Calculated properties

According to r2SCAN+rVV10, cubic Hf2ReCu(3 3 1) surface (Fm-3m) has an E_vac − EF of 4.06 eV.
According to the learned potential PET-MAD, at its own relaxed structure and not DFT's, orthorhombic BaCuGe (Pnma) has a V0 (MLIP-relaxed structure) of 26.05 Å3/atom, an E_f (MLIP energies, MLIP-relaxed geometries) of -0.485 eV per atom and an energy relative to competing phases from a machine-learning potential at its own optimized geometries of 10 meV/atom.
According to DD-r2SCANH with spin-orbit coupling, tetragonal TlPb2O2Br (P4/nmm) has a DD-r²SCANH direct–fundamental gap difference Eg,dir − Eg of 0.02 eV.
According to r2SCAN+rVV10, orthorhombic strontium iodate (Aea2) has an E_f of -1.19 eV per atom. When Sr(IO3)2 (P-1) is measured, the formation enthalpy is -1019.2 kJ/mol (298 K).
According to RPBE, Pd3Pt/Ir(111) at 25 °C and 1 Pa has a min. ΔEex with the 2nd layer of 0.74 eV, an O + H activation energy Ea of 1.11 eV and a forward activation energy of the OH + H step of 0.64 eV.
At the LDA level, TiN deposited on a bilayer of 2.9-nm-thick HfO2 atop 0.4-nm-thick SiO2, with 2 Pt incorporated in the contact plane and 1 Al and 1 Y in the capping plane shows a threshold gate voltage of 0.903 V, a common logarithm of the gate leakage current per unit area of -13.3 A/cm², a channel charge per unit area of 0.000319 10¹²/cm², a Φm,eff of 5.11 eV and a work of separation of 7.60 J/m2.
At the HSE06+D3 level, orthorhombic bismuth chloride (Cmcm) shows an atomic volume of 24.4 Å3/atom. Experimentally, BiCl3 (Pna21) has a volume of 27.58 Å³/atom (diffraction).
At the band alignment in G0W0 (on r2SCAN's bands) level, monoclinic TlInCl6(0 0 1) surface (C2) shows an ionization energy (G0W0) of 9.72 eV and a depth of the G0W0 conduction band minimum below the vacuum level at the most stable surface of 5.15 eV.